DFT results

- RbLuCdTe₃ [No. 63]: r2SCAN+rVV10 quadrupole coupling size (Lu) 883 MHz, highest NQR line (Lu) 189 MHz, field gradient Vzz (Cd) -4.77 ×10²¹ V/m², field gradient's asymmetry (Cd) 0.62
- AgIn₂ [No. 141]: DFT (r2SCAN) volume 22 Å³/atom; vs experiment: AgIn2 (I4/mcm): volume = 22.17 Å³/atom (diffraction)
- C₆H₂₄B₂CrN₂ [No. 15]: r2SCAN+rVV10 mean Bader basin volume (N) 8.9 Å³, mean Bader basin volume (H) 7.6 Å³, mean Bader basin volume (Cr) 12.9 Å³, mean Bader basin volume (B) 3.8 Å³, mean Bader basin volume (C) 8.4 Å³
- EuHg5 [Cmmm]: DFT (r2SCAN) states at Fermi level with spin-orbit coupling 0.55 per eV per atom
- Mg₃RhPd₂Ga₃ [No. 189]: DFT (r2SCAN) absorption of a small sphere in water (400 to 700 nm) 23 μm²/μm³, absorption of a small sphere in water (700 to 1350 nm) 4.0 μm²/μm³
- Tl₃Ce₂PrS₆ [No. 12]: r2SCAN+rVV10 hole mass (along a) 36 m_e, hole mass (along b) 37 m_e
- Rb2Pt(OH)6 [P-3]: r2SCAN+rVV10 shifted to the HSE06 gap refractive index at long wavelengths 1.74, electronic permittivity 3.04, refractive index at 589 nm 1.77, birefringence at long wavelengths 0.050, birefringence at 589 nm 0.054, Abbe number 40
- Ba₃PtGa₃ [No. 12]: DFT (r2SCAN) volume 31 Å³/atom